Computed values

Compound & Symmetry & Case & Method & Remark & Result & measured \\
\hline
Li₂Eu₂Te₂HF & #115 & superlattice, 1/1 stacking & SevenNet-0 (machine-learned potential) & - & ΔHf -1.67 eV per atom & - \\
ordered Ta₀.₅Nb₀.₅MnNi₂ & #123 & superlattice, 1/1 stacking & PET-OMat-S (machine-learned potential) & - & polycrystalline shear modulus in the Voigt-Reuss-Hill approximation 75.44 GPa; E_VRH 187.3 GPa; isotropic Poisson ratio (VRH) 0.241; isotropic aggregate VP 4.684 km s⁻¹; isotropic aggregate VS 2.735 km s⁻¹; θD^el 386.8 K & - \\
VZn₂Se₂S₂ & #5 & superlattice, 1/1 stacking & SCAN & - & electronic DOS in a window of about ±0.4 eV centered on the Fermi energy 0.254 states/eV per atom; spin polarization near the Fermi level 99.47 %; max. atomic spin moment ms 1.163 μ_B & - \\
ordered Ba₃Sn₀.₅Ge₀.₅O & #51 & superlattice, 2/2 stacking & r2SCAN & - & mass density 5.468 g cm⁻³; average nearest-neighbour interatomic distance 2.921 angstrom; a-axis length 7.668 angstrom; b 5.419 angstrom; c 15.31 angstrom; average bond length from Sn to its 12 closest atoms 3.855 angstrom & - \\
Sn₂Ag₃Cu₃ & #25 & superlattice, 1/1 stacking & r2SCAN & - & volume 16.6 Å3/atom & - \\
GdInO₃ (gadolinium indate) & #164 & superlattice, 2/2 stacking & SevenNet-l3i5 (machine-learned potential) & - & single-crystal elastic constant C11 178.4 GPa; single-crystal elastic constant C12 178.4 GPa; single-crystal elastic constant C13 94.76 GPa; single-crystal elastic constant C33 143.3 GPa; single-crystal elastic constant C44 41.66 GPa & - \\
FeCoSi & Pnma & - & HSE06 & doubtful: it relaxed to a cell whose proportions differ from the given one's by over 8% & ΔHf -0.24 eV per atom & - \\
Rh6IrPt & P4/mmm & 1 + 1 superlattice & PBEsol & - & electronic DOS in a window of about ±0.4 eV centered on the Fermi energy 1.336 states/eV per atom & - \\
Co₂Al & #227 & - & LDA & doubtful: it includes the strain energy of another functional's geometry & ΔHf -0.17 eV per atom & - \\
AlIrBe₄ & #216 & - & PBEsol & - & maximum phonon frequency at Γ (simulation cell) 804.7 cm⁻¹; median optical excitation energy 3.674 eV; isotropic Poisson ratio (VRH) 0.147; isotropic aggregate VP 7.504 km s⁻¹; isotropic aggregate VS 4.825 km s⁻¹; θD^el 748.2 K & - \\
Ag₂BaAs₂ & #139 & - & PBEsol & - & electronic DOS in a window of about ±0.4 eV centered on the Fermi energy 0.366 states/eV per atom & - \\
GaCr₂ & #139 & - & RPA@r2SCAN & - & ΔHf -0.08 eV per atom & - \\
In₄AlBP₂Bi₄ & #21 & superlattice, 2/2 stacking & PET-OMAD-S (machine-learned potential) & - & ΔHf 0.17 eV per atom & - \\
FeTa₃ & #63 & - & r2SCAN & - & mass density 15.56 g cm⁻³; average nearest-neighbour interatomic distance 2.714 angstrom; a-axis length 6.376 angstrom; b 8.961 angstrom; c 4.473 angstrom; average bond length from Fe to its 8 closest atoms 2.731 angstrom & - \\
Pt₆FeCr & #123 & superlattice, 1/1 stacking & rSCAN & - & electronic DOS in a window of about ±0.4 eV centered on the Fermi energy 0.833 states/eV per atom; spin polarization near the Fermi level 37.45 %; max. atomic spin moment ms 3.663 μ_B & - \\
NiHfGe & #187 & - & PBEsol & - & reflectivity at 589 nm 44.48 %; refractive index n (λ = 589 nm) 3.047; extinction coefficient k at 589 nm 2.361; refractive index n (λ = 193 nm) 1.743; extinction coefficient k at 193 nm 2.216 & - \\
IrRuO4 & P21/c & 1 + 1 superlattice & SevenNet-l3i5 (machine-learned potential) & - & volume 9.9 Å3/atom & - \\
PtGaTa₆ & #200 & - & PET-OMAD-S (machine-learned potential) & - & isotropic Poisson ratio (VRH) 0.314; isotropic aggregate VP 4.327 km s⁻¹; isotropic aggregate VS 2.254 km s⁻¹; θD^el 292.9 K & - \\
NaTaO3 & R3c & - & vdW-DF3-opt2 & doubtful & directionally averaged hole effective mass (harmonic mean) 5.182 m_0 & - \\
NbTi₃ & #59 & - & TASK & - & electronic DOS in a window of about ±0.4 eV centered on the Fermi energy 1.124 states/eV per atom & - \\
PbSnSb₂O₄Cl₂ & #38 & - & LDA & - & volume 17.5 Å3/atom & - \\
VTaBi₂O₈ & #13 & superlattice, 2/2 stacking & r2SCAN & - & directionally averaged hole effective mass (harmonic mean) 0.792 m_0 & - \\
RhCaGeN & #129 & - & LDA & - & volume 15.8 Å3/atom & - \\
SnZr₃ & #194 & - & r2SCAN & - & electronic DOS in a window of about ±0.4 eV centered on the Fermi energy 0.877 states/eV per atom & - \\
rock-salt ZrC & Fm-3m & - & MS2 & - & electronic DOS in a window of about ±0.4 eV centered on the Fermi energy 0.151 states/eV per atom & - \\
Sr4NiCo3 & Pmm2 & - & r2SCAN & - & total magnetic moment per atom 0.49 Bohr magnetons per atom & - \\
ordered AlSb₀.₅As₀.₅ & #113 & superlattice, 2/2 stacking & r2SCAN & - & lowest photon energy hν with α ≥ 10 μm⁻¹ 2.643 eV; reflectivity at 589 nm 31.58 %; refractive index n (λ = 589 nm) 3.565; extinction coefficient k at 589 nm 0.062; refractive index n (λ = 193 nm) 1.211; extinction coefficient k at 193 nm 2.401 & - \\
Lu3InC & Pm-3m & - & r2SCAN & - & theoretical VBM–CBM gap 0.00 eV & - \\
Ag6InSn & Cmme & 2 + 2 superlattice & PBEsol & - & theoretical VBM–CBM gap 0.00 eV & - \\
ordered MnFe₂Sn₀.₅Si₀.₅ & #129 & superlattice, 2/2 stacking & rMS-RPBEl & doubtful: the average over energy may be far from the value at the Fermi level itself, and can even change the other way & spin polarization near the Fermi level 67.48 % & - \\
omega-Ta & P6/mmm & - & EAM (force field) & - & volume 17.4 Å3/atom & Ta (P-421m): volume = 18.41 Å³/atom (diffraction) \\
InZr₆Hf & #187 & - & mBEEF & doubtful: it includes the strain energy of another functional's geometry & ΔHf -0.12 eV per atom & - \\